Computed values

Formula, Space group, System, Method, Remark, Result, observed
Mg2Pb4TeSSe4, "C2/m, No. 12", -, DFT (PBEsol), -, lowest Γ-point phonon frequency excluding acoustic modes (imaginary reported as negative) 31.28 cm⁻¹, -
MgZn2O3, "I-4m2, No. 119", -, HSE12s, -, computed minimum direct energy gap 3.579 eV, "MgZn2O3 (alloy, P63mc): band gap 3.99 eV (film, optical transmission)"
Sn4TeSeS6, "R3m, No. 160", -, DFT-LDA, doubtful: it includes the strain energy of another functional's geometry, mixing enthalpy with respect to R-3m Sn2SeS3 and R-3m Sn2TeS3 3.425 meV/atom, -
Sn3Ge2C, "I-4m2, No. 119", +2% axial strain in the [001] direction, r2SCAN meta-GGA, -, unit-cell edge length a 4.047 angstrom; lattice parameter c 17.78 angstrom; mass per unit volume 5.857 g cm⁻³; mean NN distance 2.468 angstrom; shortest Sn–X distance (X in the first shell) 2.338 angstrom; longest Sn bond length in the first coordination shell 2.606 angstrom, -